CoCuAl2 [Cmmm], Li substituting for Cu (next to 6 Al and 4 Co), 1 in 9
functional: LDA
lattice constant a: 4.921 Å
lattice constant b: 8.387 Å
lattice constant c: 7.942 Å
mean distance from the doped site to its 10 nearest neighbours: 2.430 Å
change in volume per atom: 0.076 %

VCrH [Cm], (010) surface, 5.8 Å film
functional: GGA-PBE
remark: doubtful
distance between the film's outermost nuclei: 4.166 Å
shortest distance between two atoms: 1.801 Å

fcc Ni
functional: GGA-PBEsol
lattice constant a: 3.461 Å
density: 9.403 g/cm³
mean distance to the nearest neighbour: 2.447 Å
mean distance from Ni to its 12 nearest neighbours: 2.447 Å
measured: a = 3.524 Å (powder, standard reference value, from (222) reflection, X-ray diffraction), density 8.9 g/cm³ (fibre)

MnVSi2 [P21]
functional: PET-OMat-S (machine-learned potential)
lowest optical phonon at the zone centre (negative if imaginary): 163.3 cm⁻¹

ordered In0.5Ga0.5As0.5Sb0.5 [R3m, #160], (11-20)-oriented surface, t_film = 4.4 Å
functional: RPBE
electron affinity: 3.6 eV

AlN [F-43m, #216], (110)-oriented surface, t_film = 4.6 Å
functional: MACE-MPA-0+D3(BJ) (machine-learned potential)
surface energy: 2.7 J/m²

BN [F-43m]
functional: revTPSS
volume: 6 Å³ per atom
measured: volume 5.91 Å³/atom (diffraction)

MgHfB4 [Pmmm, #47], Li(Mg), on 1 of 4 sublattice sites
functional: r²SCAN
lattice constant a: 3.112 Å
lattice constant b: 3.475 Å
lattice constant c: 5.341 Å
mean distance from the doped site to its 12 nearest neighbours: 2.488 Å
change in volume per atom: -0.731 %

Mg4CdZnO6 [P2/m, #10], neutral v(O) (site 2 of 4), 24-atom simulation cell, with respect to the elemental phases
functional: r²SCAN
formation energy: 4.8 eV

ordered Mo0.5W0.5S1.5Se0.5 [P3m1, #156], neutral v(Mo) (next to 6 S), 36-atom simulation cell, with respect to the elemental phases
functional: vdW-DF-cx
remark: doubtful: it includes the strain energy of another functional's geometry
formation energy: 6.9 eV

TiNbO4 [I-4m2, #119], (100)-oriented surface, t_film = 3.9 Å
functional: GGA-PBE
density of states within about 0.2 eV of the Fermi level: 0.434 states/eV per atom
largest spin moment on one atom: 0.000 μB

Sc2Co [I4/mcm, #140], (101)-oriented surface, t_film = 6.3 Å
functional: r²SCAN
density of states within about 0.2 eV of the Fermi level: 1.090 states/eV per atom

PbSe [Cmcm]
functional: PBE0@PBE
calculated smallest direct gap: 1.731 eV
measured: PbSe (rocksalt, Fm-3m): smallest direct gap 0.29 eV (300 K, direct)

ZrTiSi2 [Pmn21], (010) surface, 20.3 Å film
functional: r²SCAN
work function: 2.5 eV

TaMo2 [Fmmm], (100) surface, 4.8 Å film
functional: r²SCAN
mean distance to the nearest neighbour: 2.525 Å
distance between the film's outermost nuclei: 2.983 Å
shortest distance between two atoms: 2.464 Å

CsCl-type PdCu, neutral Pd(Cu), simulation box of 32 atoms
functional: GGA-PBE
remark: doubtful
density of states within about 0.4 eV of the Fermi level: 0.704 states/eV per atom